compound	space group	case	theory	result	experiment
monoclinic CdHg2ZnS4	Cm, No. 8	under uniaxial strain of -1.5% in the [100] direction, other dimensions fixed	hybrid DFT (HSE06)	computed minimum vertical band gap 1.377 eV; strain energy E_s 1.806 meV/atom; σ_uniaxial (tensile > 0) -1.601 GPa	-
hexagonal BaMgPH	P63mc, No. 186	biaxial ε_∥ = -1%, (0001) plane	DD-RSH-CAM	computed minimum vertical band gap 2.706 eV	-
tetragonal Zn4As2IBr	I-4, No. 82	biaxial ε_∥ = +0.8%, (100) plane	hybrid DFT (HSE06)	computed minimum vertical band gap 2.163 eV	-
wurtzite InP	P63mc	-3% biaxial strain in the (10-10) plane	r2SCAN0	computed minimum vertical band gap 2.457 eV	InP (P63mc): band gap = 1.42 eV (nanostructure, 300 K, photoluminescence)
monoclinic SnSSe	Cc, No. 9	-	hybrid DFT (HSE06)	computed minimum vertical band gap 2.529 eV	-
InVO4	Cmcm	+0.75% shear strain between [010] and [001]	SOGGA11-X	computed minimum vertical band gap 7.027 eV	-
orthorhombic Rb2AuF	Cmcm, No. 63	-	AM05	computed minimum vertical band gap 0.391 eV	-
KLiCu2Br4	I222	-	rev-vdW-DF2	computed minimum vertical band gap 2.634 eV	-
triclinic Na2CdZn3AlGaO8	P1, No. 1	-	AM05	computed minimum vertical band gap 1.863 eV	-
epsilon-iron monosilicide	-	biaxial ε_∥ = +1%, (001) plane	hybrid DFT (HSE06)	computed minimum vertical band gap 1.517 eV; strain energy E_s 3.294 meV/atom; mean in-plane normal stress in the tension-positive convention 5.116 GPa	unstrained FeSi (cubic FeSi (B20), P213): smallest direct gap = 0.07 eV (single crystal, 7 K, spectroscopic ellipsometry)
Be2CuGaTe4	I-42m	-	hybrid DFT (HSE06)	computed minimum vertical band gap 2.310 eV; hole conductivity effective mass (directional harmonic mean) 0.260 mₑ	-
triclinic MgIn2SeS3	P1, No. 1	under uniaxial strain of +1.2% in the [100] direction	hybrid DFT (HSE06)	computed minimum vertical band gap 2.749 eV	-
tetragonal Y2O2ClBr	P4mm, No. 99	cell parameters taken from La2O2ClBr	DFT-PBEsol	computed minimum vertical band gap 4.322 eV	-
tetragonal BaTiN2	I-42d, No. 122	-	RS-DDH	computed minimum vertical band gap 2.869 eV	-
rhombohedral PbBi2HfO6	R3, No. 146	-	DFT-PBEsol	computed minimum vertical band gap 2.431 eV	-
tetragonal PbTiS3	P4mm, No. 99	-	DFT (r2SCAN)	computed minimum vertical band gap 0.906 eV	-